crystal; symmetry; system; method; remark; theoretical bandgap [eV]; expt.
Ni₃Cu₂Ga; Cmmm; (100) face, thickness t = 11.0 Å; HSE; -; 0.00; -
ScZr₅Zn₄; P4/mmm; (110) face, thickness t = 4.6 Å; r²SCAN; -; 0.00; -
Ga4AlSb5; I-4; -; TASK; -; 1.23; Al0.2Ga0.8Sb (alloy, F-43m): band gap 0.94 eV (300 K, cast ingot, p-type 8.6e17 to 2.8e18 cm-3, optical)
Sc2AsSb; P4/mmm; -; HISS; -; 0.00; -
spinel MnO₂; -; (001) face, thickness t = 6.0 Å; HSE; not the ground state; 2.53; bulk MnO2 (pyrolusite, P42/mnm): band gap 0.25 eV
Ni₅Ga₆; Immm; (001) face, thickness t = 11.9 Å; HSE; -; 0.00; -
Sb₂SSe₂; C2/m; -; PBE0; -; 0.85; Sb2SSe2 (alloy, Pnma): band gap 1.25 eV (nanostructure, optical absorption)
KCrO₂; P6₃/mmc; (112̄0) face, thickness t = 7.6 Å; HSE; not the ground state; 1.95; -
Zn₄Te₃Se; I4mm; -; HSE; -; 1.69; -
Mg₄YAg; Pmma; (001) face, thickness t = 15.3 Å; HSE; -; 0.00; -
Nb₅Mo₄Al; P4/mmm; (110) face, thickness t = 4.6 Å; HSE03; -; 0.00; -
La₃Pd₆Zn₂Al; P3̄m1; (101̄0) face, thickness t = 4.9 Å; HSEsol; -; 0.00; -